Calculated properties

## Hf2LaO7Sc (space group C2, no. 5), under uniaxial strain of +1.6% in the [010] direction
DFT (PBE) results
calculated band gap: 4.40 eV

## AgCo3Cu3Ni (space group P-6m2, no. 187)
LDA (VWN) results
calculated band gap: 0.00 eV

## GeLa2Si (space group Pmn21, no. 31)
DFT-LDA results
calculated band gap: 0.00 eV

## Se (space group Pmma, no. 51), +2.4% (100) biaxial strain
DFT-LDA results
calculated band gap: 0.00 eV
experimental value: unstrained Se (P3121): band gap = 1.79 eV

## V3Mn (space group Cmmm), -1.2% uniaxial strain along [001]
PBE+rVV10L results
calculated band gap: 0.00 eV

## Cl4Cr3InO4, two-dimensional structure, in-plane ε_xx = ε_yy = +1.5%
HSE06 hybrid DFT results
calculated band gap: 3.62 eV

## La2TaSbO8 (space group Cm)
vdW-DF-cx results
calculated band gap: 3.16 eV

## tetragonal perovskite BaO3Ti, +0.5% (100) biaxial strain
PBE0 results
calculated band gap: 4.07 eV
experimental value: unstrained BaO3Ti (P4mm): band gap = 3.4 eV (bulk)

## LaO3Sc (space group P3m1, no. 156)
GW (G0W0 from PBE) results
calculated band gap: 5.28 eV
experimental value: LaO3Sc (Pnma): band gap = 6.0 eV (onset of optical conductivity)

## Nb3Si3W2 (space group P63/mcm, no. 193), in the unit cell of Zr3W2Si3
DFT (PBE) results
calculated band gap: 0.00 eV

## Br4Pb (space group P-43m, no. 215), in the unit cell of SnBr4
r2SCAN+D3(BJ) results
calculated band gap: 0.83 eV

## GeMoSi7W3 (space group Cm, no. 8)
optB88-vdW results
calculated band gap: 0.00 eV

## cubic Cl3CsPb (space group Pm-3m, no. 221), -0.8% (001) biaxial strain
HSE06@PBE results
calculated band gap: 2.67 eV

## Cu2InO4Sc (space group P2/m, no. 10)
LAK results
calculated band gap: 1.66 eV

## Ge3Si5 (space group Cm, no. 8)
DFT (PBEsol) results
calculated band gap: 0.43 eV

## AlN2Sc (space group P4/mmm, no. 123)
GW (G0W0 from PBE) results
calculated band gap: 1.84 eV